Task: estimate the r²SCAN+D3(BJ) result for Al4TeSeS2 (space group P3m1).
Answer: theoretical direct band gap 1.761 eV

Experiment gives unstrained CuBr (zinc blende, F-43m) a band gap of 3.07 eV (0 K, direct).
Task: estimate the GFN1-xTB (tight binding) result for gamma-CuBr ((001) in-plane biaxial strain of +2%).
Answer: theoretical direct band gap 2.154 eV

Task: estimate the TASK result for orthorhombic RuSe<sub>2</sub> (space group Pnnm, orthorhombic) (-2.4% strain along [010], no Poisson relaxation).
Answer: theoretical direct band gap 1.464 eV

Task: estimate the HSE06@PBE result for orthorhombic TaNbO<sub>5</sub> (space group Pmc2<sub>1</sub>, orthorhombic) ((010) in-plane biaxial strain of +1.2%).
Answer: theoretical direct band gap 4.546 eV

Q: What does PBEsol+D3 give for SiS2-type BeCl<sub>2</sub> (under biaxial strain of +3.6% in the (001) plane, other dimensions fixed)?
A: The theoretical direct band gap is 6.800 eV.

Q: What does GLLB-SC give for monoclinic AlB<sub>2</sub>N<sub>3</sub> (space group C2/m, monoclinic)?
A: The theoretical direct band gap is 5.264 eV.

Task: estimate the HSE06@PBE result for monoclinic Ag<sub>2</sub>PbO<sub>2</sub> (space group C2/c, monoclinic) (under uniaxial strain of -3% in the [100] direction).
Answer: theoretical direct band gap 2.804 eV

As measured, Ga2AlN3 (alloy, P63mc) has a band gap of 4.09 eV (film, photoluminescence peak).
Task: estimate the DFT (r2SCAN) result for monoclinic Ga<sub>2</sub>AlN<sub>3</sub> (space group Cc, monoclinic) ((001) in-plane biaxial strain of -3%).
Answer: theoretical direct band gap 3.108 eV

Measurements on ScNbO4 (P2/c) find an optical gap of 4.8 eV (from a fit with excitons, not a Tauc plot, at room temperature, by diffuse reflectance, on a powder).
Task: estimate the GW (G0W0@PBE) result for tetragonal ScNbO<sub>4</sub> (space group P-4m2, tetragonal).
Answer: theoretical direct band gap 3.191 eV

Q: What does DFT (PBEsol) give for rhombohedral ordered In<sub>0.5</sub>Al<sub>0.5</sub>SnO<sub>3</sub> (space group R3, rhombohedral) ((0001) in-plane biaxial strain of +1%)?
A: The theoretical direct band gap is 1.483 eV.

Task: estimate the r²SCAN+D3(BJ) result for trigonal In<sub>5</sub>GaSe<sub>5</sub>S (space group P3m1, trigonal) (under uniaxial strain of +1.5% in the [1-100] direction).
Answer: theoretical direct band gap 0.536 eV

In the lab, unstrained Sb2Se3 (orthorhombic, Pnma) shows a smallest direct gap of 1.17 eV (298 K).
Task: estimate the r²SCAN+D3(BJ) result for antimonselite (Sb<sub>2</sub>Se<sub>3</sub>) ((100) in-plane biaxial strain of +2%).
Answer: theoretical direct band gap 1.155 eV